Compound, Symmetry, System, observed, Functional, Remark, Result
trigonal AgAuNiSn, "P3m1, #156", at 5 GPa, -, r²SCAN, -, density of states within about 0.2 eV of the Fermi level 0.349 states/eV per atom
trigonal Ba3Mg2Cu2As4, "P-3m1, #164", -, -, r²SCAN, -, electron effective mass 0.66 m_e
hexagonal Zr2SiC, "P63/mmc, #194", -, -, LDA, -, density of states within about 0.2 eV of the Fermi level 0.342 states/eV per atom
tetragonal TaPd9Ga2, "I4/mmm, #139", I4/mmm order with 56% unlike pairs, -, PBEsol, -, density of states within about 0.4 eV of the Fermi level 0.465 states/eV per atom; energy relative to the P4/mmm order 4.902 meV/atom
tetragonal perovskite SrZrO3, -, at 6 GPa, -, HSE06, -, calculated band gap 5.4 eV
triclinic Cu2ZnCdGa2S6, "P1, #1", -2.4% biaxial strain in the (001) plane, -, PET-OMAD-S (machine-learned potential), -, "energy relative to the unstrained cell 10.51 meV/atom; mean in-plane stress, positive in tension -3.697 GPa"
trigonal Ni5Cu7, "P3m1, #156", -2.4% biaxial strain in the (0001) plane, -, r²SCAN, -, magnetic moment 0.2 μB/atom
monoclinic CrFe2Te4, "C2/m, #12", -, -, MACE-MPA-0 (machine-learned potential), -, bulk modulus 42 GPa
rhombohedral ordered In0.6Al0.4P, "R3m, #160", "-3% biaxial strain in the (11-20) plane, other dimensions held", -, optPBE-vdW, -, hole mass (harmonic mean over directions) 0.278 m_e
cubic Pd6Ag2B, "Fm-3m, #225", -, -, r²SCAN, -, formation energy -0.2 eV/atom
monoclinic In2Ge2O7, -, -1.2% biaxial strain in the (100) plane, unstrained In2Ge2O7 (C2/m): volume 12.54 Å³/atom (diffraction), vdW-DF-cx, -, volume 13 Å³/atom
urea phase IV (CH4N2O), -, at 1 GPa, -, HSE06+D3(BJ), doubtful: it relaxed to a cell whose proportions differ from the given one's by over 8%; without LO-TO splitting, highest zone-center phonon 3651 cm-1
orthorhombic KCN, "Pmmn, #59", -, -, HSE06, -, calculated smallest direct gap 7.199 eV; shear modulus (Hill average) 5.98 GPa; Young's modulus (Hill average) 15.95 GPa; Poisson's ratio (Hill average) 0.334; longitudinal speed of sound in a polycrystal 3.924 km/s; transverse speed of sound in a polycrystal 1.959 km/s
hexagonal Pd2AgCu2In, "P-6m2, #187", -, -, r²SCAN, -, lattice constant a 4.373 Å; lattice constant c 5.511 Å; density 10.24 g/cm³; mean distance to the nearest neighbour 2.601 Å; shortest distance from In to its first shell of neighbours 2.525 Å; longest distance from In to its first shell of neighbours 2.875 Å
triclinic SrCaMg4Al4N8, "P1, #1", -, -, r²SCAN, -, calculated band gap 3.0 eV
tetragonal Ni5Au2Sb, "I4/mmm, #139", on the lattice of Ni5Mn2Sb, -, PBEsol, -, density of states within about 0.2 eV of the Fermi level 0.717 states/eV per atom; shear modulus (Hill average) 94.42 GPa; Young's modulus (Hill average) 258.3 GPa; elastic constant C11 425.9 GPa; elastic constant C12 324.0 GPa; elastic constant C13 270.3 GPa